Calculated properties

Calculations on Fe2Pt3Co3 (P4mm) ((001) biaxial strain, ε = +1.6%) with PBEsol yield a lattice parameter a of 3.796 Å, a lattice constant c of 7.038 Å, a D_calc of 14.31 g/cm³, a mean nearest-neighbour distance of 2.511 Å, a minimum distance from Pt to its nearest neighbors of 2.546 Å and a longest Pt bond length in the first coordination shell of 2.783 Å.
Calculations on TiTaAl2 (P3m1) ((0001) biaxial strain, ε = +2.4%) with PBE yield a lattice parameter a of 3.011 Å, a lattice constant c of 27.15 Å, a D_calc of 6.609 g/cm³, a mean nearest-neighbour distance of 2.837 Å, a minimum distance from Al to its nearest neighbors of 2.806 Å and a longest Al bond length in the first coordination shell of 3.011 Å.
Measurements on La3Tl (Pm-3m) find a = 5.13 Å (diffraction). With PBE, we obtain for La3Tl (Pm-3m) a lattice parameter a of 5.083 Å, a D_calc of 7.854 g/cm³ and a mean nearest-neighbour distance of 3.594 Å.
Experiment gives Sb (Pm-3m) at ambient pressure a = 3.16 Å (diffraction). Experiment gives Sb (hexagonal, R-3m) at ambient pressure a density of 6.69 g/cm³ (293 K). Calculations on Sb (Pm-3m) (at 1 GPa) with PBE yield a lattice parameter a of 3.089 Å, a D_calc of 6.857 g/cm³, a mean nearest-neighbour distance of 3.089 Å, a minimum distance from Sb to its nearest neighbors of 3.089 Å, a longest Sb bond length in the first coordination shell of 3.089 Å and a change in cell volume of -1.688 %.
Calculations on InGa2N3 (I-4m2) with PBEsol yield a lattice parameter a of 3.282 Å, a lattice constant c of 14.07 Å, a D_calc of 6.489 g/cm³, a mean nearest-neighbour distance of 1.990 Å, a minimum distance from N to its nearest neighbors of 1.960 Å and a longest N bond length in the first coordination shell of 2.133 Å.
With PBE, we obtain for GeSb2Se2Te2 (Imm2) a lattice parameter a of 5.832 Å, a lattice constant b of 6.063 Å, a lattice constant c of 12.12 Å, a D_calc of 5.654 g/cm³ and a mean nearest-neighbour distance of 2.722 Å.
Calculations on NiPt3Si4 (Pm) (+1% biaxial strain in the (100) plane) with PBE yield a lattice parameter a of 5.455 Å, a lattice constant b of 3.605 Å, a lattice constant c of 6.007 Å, a D_calc of 10.63 g/cm³, a mean nearest-neighbour distance of 2.398 Å and a minimum distance from Ni to its nearest neighbors of 2.377 Å.
With PBE+U, we obtain for Ba2NiCo2O6 (R-3m) a lattice parameter a of 5.871 Å and a lattice constant c of 16.43 Å.